DFT results

BaMg2P2O8 [R-3]
functional: LDA
mean electronic relative permittivity: 2.880
long-wavelength refractive index (mean over directions): 1.697
birefringence (extraordinary less ordinary index): 0.000

TaAgCo4 [#216]
functional: PBEsol
calculated band gap: 0.00 eV

As2O2Se [#139]
functional: LDA
density of states within about 0.2 eV of the Fermi level: 0.063 states/eV per atom

NbPt2S5Se [P3m1]
functional: r2SCAN+D3(BJ)
density of states within about 0.2 eV of the Fermi level: 0.261 states/eV per atom

ordered In0.8Al0.2Sb [#160]
functional: r2SCAN
transverse speed of sound in a polycrystal: 2.127 km/s
elastic Debye temperature: 217.7 K

BaCd3Se4 [P63/mmc]
functional: TASK
electron effective mass: 0.28 m_e

chalcopyrite cadmium silicon arsenide
functional: mBEEF
volume: 23.9 Å³/atom

SrGe [P21/m]
functional: MACE-MPA-0 (machine-learned potential)
volume: 29.2 Å³/atom
measured: SrGe (Cmcm): volume = 28.46 Å³/atom (diffraction)

MgZrN2 [#166], under biaxial strain of -2% in the (0001) plane
functional: HSE06
calculated smallest direct gap: 2.967 eV

NbWMo4 [#65]
functional: SevenNet-l3i5 (machine-learned potential)
shear modulus (Hill average): 50.92 GPa
Young's modulus (Hill average): 143.3 GPa
Poisson's ratio (Hill average): 0.407
longitudinal speed of sound in a polycrystal: 5.379 km/s
transverse speed of sound in a polycrystal: 2.130 km/s
elastic Debye temperature: 283.5 K

Cd3Zn3S2Te4 [#156], +3.38% shear, axes [1-100] and [0001]
functional: PBEsol
lowest optical phonon at the zone centre (negative if imaginary): 19.76 cm⁻¹

Pt7Ni [Fm-3m]
functional: r2SCAN+rVV10
volume: 14.7 Å³/atom